Computed values

compound, symmetry, case, method, remark, result, expt.
alpha-Fe, -, -, PBE, -, c12 152.1 GPa; c44 97.56 GPa; maximum spin magnetic moment on a single atom 2.162 Bohr magnetons, "C12 141 GPa (α, bcc, single crystal, 298 K), C44 116 GPa (bcc, 250 K), ordered moment 2.2 μB (for Fe, neutron scattering)"
rocksalt CrN, No. 225, -, RPBE, not the ground state, c12 121.6 GPa; c44 108.6 GPa; maximum spin magnetic moment on a single atom 2.637 Bohr magnetons; isotropic Poisson ratio (VRH) 0.264; polycrystalline longitudinal sound velocity 7.802 km s⁻¹; polycrystalline shear wave velocity 4.419 km s⁻¹, "ordered moment 2.4 μB (for Cr, in the orthorhombic phase below the Néel point, by neutron diffraction); CrN (Fm-3m): Poisson's ratio 0.22 (film)"
Ni, -, -, LDA, -, c12 212.8 GPa; c44 158.5 GPa; maximum spin magnetic moment on a single atom 0.655 Bohr magnetons; isotropic Poisson ratio (VRH) 0.308; polycrystalline longitudinal sound velocity 6.528 km s⁻¹; polycrystalline shear wave velocity 3.440 km s⁻¹, "C12 147.3 GPa (cubic, single crystal, 298 K), C44 124.7 GPa (fcc), ordered moment 0.6 μB (for Ni, reduced to saturation at 0 K), Poisson's ratio 0.31 (polycrystal, 295 K), longitudinal speed of sound 6.04 km/s (polycrystal, 295 K), transverse speed of sound 3078 m/s (293 K, unmagnetized, hard)"
MoFe2Al, No. 225, -, PBE, not the ground state, c12 209.3 GPa; c44 113.8 GPa; maximum spin magnetic moment on a single atom 0.479 Bohr magnetons; isotropic Poisson ratio (VRH) 0.374, -
L12 Ni3Fe, -, -, PBEsol, -, c12 177.9 GPa; c44 145.4 GPa; maximum spin magnetic moment on a single atom 2.828 Bohr magnetons; isotropic Poisson ratio (VRH) 0.293; polycrystalline longitudinal sound velocity 6.348 km s⁻¹; polycrystalline shear wave velocity 3.434 km s⁻¹, "C12 148 GPa (298 K), C44 124 GPa (298 K), ordered moment 2.99 μB (Cu3Au type, for Fe, ordered state)"
MnCo, No. 221, -, vdW-DF-cx, -, c12 164.1 GPa; c44 140.9 GPa; maximum spin magnetic moment on a single atom 2.685 Bohr magnetons; isotropic Poisson ratio (VRH) 0.282; polycrystalline longitudinal sound velocity 6.542 km s⁻¹; polycrystalline shear wave velocity 3.607 km s⁻¹, -
Co2PtNi, P4/mmm, -, RPBE, -, c12 180.7 GPa; c13 144.6 GPa; c33 282.9 GPa; c44 131.8 GPa; maximum spin magnetic moment on a single atom 1.847 Bohr magnetons; isotropic Poisson ratio (VRH) 0.287, -
delafossite CuInO2, -, -, r2SCAN, doubtful, c12 81.10 GPa, -
TaCo3, No. 221, constrained to the TaRu3 lattice, PBE, -, c12 62.84 GPa; c44 78.16 GPa; maximum spin magnetic moment on a single atom 0.828 Bohr magnetons; isotropic Poisson ratio (VRH) 0.240; polycrystalline longitudinal sound velocity 3.837 km s⁻¹; polycrystalline shear wave velocity 2.244 km s⁻¹, -
face-centered cubic Co, -, -, PBE, -, c12 170.6 GPa; c44 144.6 GPa; maximum spin magnetic moment on a single atom 1.738 Bohr magnetons, "C12 160 GPa (298 K), C44 92 GPa (298 K); Co (cubic close-packed (fcc), nanocrystalline, Fm-3m): ordered moment 1.8 μB (film, 21.6 nm, for Co, 300 K, SQUID magnetometry)"
TiCrCN, P4/mmm, -, PBE, not the ground state, c12 143.2 GPa; c13 112.6 GPa; c33 507.1 GPa; c44 165.7 GPa; maximum spin magnetic moment on a single atom 2.199 Bohr magnetons; Drude plasma energy ħω_p averaged over directions 4.533 eV, -
RhCu, No. 221, -, PBEsol, -, c12 212.3 GPa; c44 141.8 GPa; maximum spin magnetic moment on a single atom 0.674 Bohr magnetons; isotropic Poisson ratio (VRH) 0.394, -
MnZnTe2, No. 166, -, PBE, -, c12 26.05 GPa; c13 38.88 GPa; c33 90.70 GPa; c44 17.33 GPa; maximum spin magnetic moment on a single atom 4.619 Bohr magnetons; isotropic Poisson ratio (VRH) 0.314, -
CrTe, Fm-3m, -, PBE, -, c12 24.99 GPa; c44 19.76 GPa; maximum spin magnetic moment on a single atom 3.731 Bohr magnetons; isotropic Poisson ratio (VRH) 0.288; polycrystalline longitudinal sound velocity 3.953 km s⁻¹; polycrystalline shear wave velocity 2.156 km s⁻¹, "CrTe (NiAs type, P63/mmc): ordered moment 2.45 μB (for Cr)"
NiAgCu2, No. 164, -, PBEsol, -, c12 135.9 GPa; c13 99.69 GPa; c33 267.3 GPa; c44 42.26 GPa; ρ_0λ averaged over transport directions 8.074 10⁻¹⁶ Ω m²; basal-plane ρλ 7.200 10⁻¹⁶ Ω m², -
rutile SnO2, P42/mnm, -, PBE, doubtful, c12 141.7 GPa, C12 177.2 GPa (single crystal)
SmY, P63/mmc, -, PBEsol, not the ground state, c12 22.49 GPa; c13 9.72 GPa; c33 62.99 GPa; c44 16.80 GPa; maximum spin magnetic moment on a single atom 5.985 Bohr magnetons; isotropic Poisson ratio (VRH) 0.235, -
CoPb, Pm-3m, on the lattice of CoSn, PBEsol, -, c12 172.8 GPa; c44 27.15 GPa; maximum spin magnetic moment on a single atom 0.602 Bohr magnetons; isotropic Poisson ratio (VRH) 0.435; polycrystalline longitudinal sound velocity 3.884 km s⁻¹; polycrystalline shear wave velocity 1.320 km s⁻¹, -
Fe3Zn, No. 221, constrained to the Fe3Ag lattice, PBEsol, -, c12 110.1 GPa; c44 96.45 GPa; maximum spin magnetic moment on a single atom 2.568 Bohr magnetons; isotropic Poisson ratio (VRH) 0.333, -
NbCo2Al, No. 123, -, r2SCAN, -, c12 100.4 GPa; c13 140.8 GPa; c33 271.7 GPa; c44 113.3 GPa; maximum spin magnetic moment on a single atom 1.203 Bohr magnetons; isotropic Poisson ratio (VRH) 0.279, NbCo2Al (Fm-3m): ordered moment 0.67 μB (for Co)
half-Heusler VNiAs, -, -, PBEsol, -, c12 135.1 GPa; c44 48.49 GPa; maximum spin magnetic moment on a single atom 1.620 Bohr magnetons; polycrystalline shear wave velocity 2.412 km s⁻¹; Debye temperature (elastic) 334.8 K, -
L12 Pt3Fe, -, -, PW91, not the ground state, c12 185.4 GPa; c44 94.31 GPa; maximum spin magnetic moment on a single atom 3.217 Bohr magnetons; isotropic Poisson ratio (VRH) 0.346; polycrystalline longitudinal sound velocity 4.281 km s⁻¹; polycrystalline shear wave velocity 2.078 km s⁻¹, "ordered moment 3.3 μB (for Fe, neutron diffraction)"
Cu3Au-type MnPt3, -, -, revPBE, -, c12 158.8 GPa; c44 103.7 GPa; maximum spin magnetic moment on a single atom 3.996 Bohr magnetons; isotropic Poisson ratio (VRH) 0.320; polycrystalline longitudinal sound velocity 4.185 km s⁻¹; polycrystalline shear wave velocity 2.155 km s⁻¹, "ordered moment 3.6 μB (Cu3Au type, for Mn, 77 K, neutron diffraction and magnetization)"
full-Heusler Co2MnGa, -, -, r2SCAN, -, c12 157.1 GPa; c44 157.2 GPa; maximum spin magnetic moment on a single atom 2.910 Bohr magnetons; isotropic Poisson ratio (VRH) 0.275; polycrystalline longitudinal sound velocity 6.131 km s⁻¹; polycrystalline shear wave velocity 3.415 km s⁻¹, "ordered moment 3 μB (L21, for Mn)"